Simulation summary

1. Sc3N (R3m): r2SCAN shear modulus 57 GPa, Young's modulus 141 GPa
2. O7RuY3 (C2221): HSE06 calculated Eg^dir 2.45 eV
3. wurtzite beryllium sulfide: AFQMC on cohesion (with the RPA's size correction) AFQMC cohesive energy 4.58 eV per atom, relative correlation contribution to the cohesive energy 27 %; vs lab value: BeS (zincblende, F-43m): cohesive energy 200.8 kcal/mol
4. KClO3 (P3m1): r2SCAN calculated Eg^dir 3.54 eV; vs lab value: KClO3 (P21/m): band gap 8.0 eV (reflection and photoemission yield spectra)